According to DFT (r2SCAN), a neutral silicon vacancy (site 3 of 3) in ordered Ge<sub>1.5</sub>Si<sub>1.5</sub>N<sub>4</sub> (No. 6) (28-atom cell) (remark: doubtful) has a max. atomic spin moment m<sub>s</sub> of 0.676 Bohr magnetons.
According to DFT (PBE), the (0001) surface of hexagonal Gd2O3 (P-3m1) (11.7 Å film) has a max. atomic spin moment m<sub>s</sub> of 6.884 Bohr magnetons.
According to DFT (PBE), MnCaF<sub>4</sub> (No. 140) has a max. atomic spin moment m<sub>s</sub> of 4.151 Bohr magnetons.
At the DFT (PBEsol) level, LiFeF3 (P213) shows a max. atomic spin moment m<sub>s</sub> of 3.651 Bohr magnetons.
At the DFT (PBE) level, NiSb2O4 (P42/mbc) (remark: not the ground state) shows a max. atomic spin moment m<sub>s</sub> of 1.567 Bohr magnetons.
At the DFT (PBE) level, a fluorine atom occupying an oxygen lattice site (site 3 of 8) in CuLiPO<sub>4</sub> (No. 2) (1 in 16) shows a max. atomic spin moment m<sub>s</sub> of 0.564 Bohr magnetons.
According to DFT (r2SCAN), a two-dimensional crystal of FeCr<sub>2</sub>InO<sub>4</sub>Cl<sub>4</sub> (remark: not the ground state) has a max. atomic spin moment m<sub>s</sub> of 3.899 Bohr magnetons.
At the DFT (PBE) level, a neutral hydrogen interstitial in rock-salt TlBr (No. 225) (32-atom cell) (remark: doubtful) shows a max. atomic spin moment m<sub>s</sub> of 0.711 Bohr magnetons.
At the DFT (r2SCAN) level, elpasolite CrKCs<sub>2</sub>F<sub>6</sub> shows a max. atomic spin moment m<sub>s</sub> of 2.847 Bohr magnetons.
According to DFT (PBEsol), a (100)-oriented surface of Al<sub>2</sub>Fe<sub>3</sub>Si<sub>3</sub> (No. 2) (8.4 Å film) has a max. atomic spin moment m<sub>s</sub> of 1.488 Bohr magnetons.
At the WC level, a two-dimensional crystal of CrVBr<sub>6</sub> shows a max. atomic spin moment m<sub>s</sub> of 2.855 Bohr magnetons.
According to DFT (PBEsol), a niobium atom occupying a hafnium lattice site (site 1 of 2) in ordered HfGe<sub>0.5</sub>Si<sub>0.5</sub>O<sub>4</sub> (No. 82) (1 in 4) has a max. atomic spin moment m<sub>s</sub> of 0.747 Bohr magnetons.
At the DFT (r2SCAN) level, an iron atom occupying a tin lattice site (site 2 of 2) in SnC (No. 186) (1 in 16) shows a max. atomic spin moment m<sub>s</sub> of 3.197 Bohr magnetons.
According to PBEsol+U, rhombohedral Bi2FeAlO6 (bismuth iron aluminum oxide) (R3, rhombohedral) (remark: not the ground state) has a max. atomic spin moment m<sub>s</sub> of 4.146 Bohr magnetons.
At the DFT (LDA) level, a neutral carbon vacancy (site 1 of 2) in 4H-GeC (under -2% of biaxial strain in the (0001) plane, 32-atom cell) shows a max. atomic spin moment m<sub>s</sub> of 0.000 Bohr magnetons.
At the DFT (PBE) level, a sheet of Na2ReI6 shows a max. atomic spin moment m<sub>s</sub> of 2.302 Bohr magnetons.
At the rev-vdW-DF2 level, CoO8I2 (R-3) shows a max. atomic spin moment m<sub>s</sub> of 0.069 Bohr magnetons.
According to DFT (PBE), N substituting for O (site 2 of 2) in GeSiO4 (C2221) (12.5% N) (remark: doubtful) has a max. atomic spin moment m<sub>s</sub> of 0.559 Bohr magnetons.
At the DFT (PBEsol) level, TiVO3 (R3c) shows a max. atomic spin moment m<sub>s</sub> of 2.077 Bohr magnetons.
At the DFT (PBE) level, the (11-20) surface of NaCrSe2 (R-3m) (7.6 Å film) shows a max. atomic spin moment m<sub>s</sub> of 2.876 Bohr magnetons.
According to DFT (PBEsol), FeIrCe<sub>2</sub>Si<sub>2</sub> (No. 115) has a max. atomic spin moment m<sub>s</sub> of 0.595 Bohr magnetons.
According to DFT (LDA), NiSnO2Cl2 (Pmm2) has a max. atomic spin moment m<sub>s</sub> of 1.469 Bohr magnetons.
At the PBE+D3(BJ) level, a neutral hydrogen interstitial in ordered Al<sub>0.5</sub>Ga<sub>0.5</sub>N (No. 156) (36-atom cell) shows a max. atomic spin moment m<sub>s</sub> of 0.295 Bohr magnetons.
According to WC, the (100) surface of TiVO4 (P-421m) (9.1 Å film) has a max. atomic spin moment m<sub>s</sub> of 1.345 Bohr magnetons.
According to LDA+U, CrOCl (Pmmn) has a max. atomic spin moment m<sub>s</sub> of 2.947 Bohr magnetons.
According to HSEsol, a two-dimensional crystal of Ni<sub>2</sub>CuI<sub>6</sub> (No. 12) (2 layers) (remark: not the ground state) has a max. atomic spin moment m<sub>s</sub> of 1.461 Bohr magnetons.
At the optB88-vdW+U level, CoTiO3 (R-3) shows a max. atomic spin moment m<sub>s</sub> of 2.706 Bohr magnetons. Measurements on it find an ordered moment of 3.08 μB (for Co, at 1.5 K, by neutron diffraction, on a powder).
At the DFT (PBEsol) level, a nitrogen atom occupying an oxygen lattice site (site 1 of 2) in ordered Hf<sub>0.5</sub>Zr<sub>0.5</sub>GeO<sub>4</sub> (No. 82) (1 in 16) (remark: doubtful) shows a max. atomic spin moment m<sub>s</sub> of 0.270 Bohr magnetons.
At the hybrid DFT (HSE06) level, a two-dimensional crystal of theophrastite (H<sub>2</sub>NiO<sub>2</sub>) (3 layers) shows a max. atomic spin moment m<sub>s</sub> of 1.728 Bohr magnetons.
At the PBE+D3(BJ) level, CrSiTe<sub>3</sub> (No. 148) shows a max. atomic spin moment m<sub>s</sub> of 2.817 Bohr magnetons. In experiments on CrSiTe3 (R-3), the ordered moment is 2.8 μB (rhombohedral van der Waals layered, single crystal, for Cr, 2 K, isothermal magnetization).
According to vdW-DF, rhombohedral lanthanum chromium oxide (LaCrO3) (R-3c, rhombohedral) has a max. atomic spin moment m<sub>s</sub> of 2.601 Bohr magnetons. Experiment gives LaCrO3 (Pnma) an ordered moment of 2.49 μB (powder, for Cr, neutron diffraction).
At the optB88-vdW level, Fe<sub>2</sub>ZnO<sub>4</sub> (No. 141) shows a max. atomic spin moment m<sub>s</sub> of 3.730 Bohr magnetons. Measurements on Fe2ZnO4 (spinel, Fd-3m) find an ordered moment of 4 μB (for Fe, extrapolated to 0 K).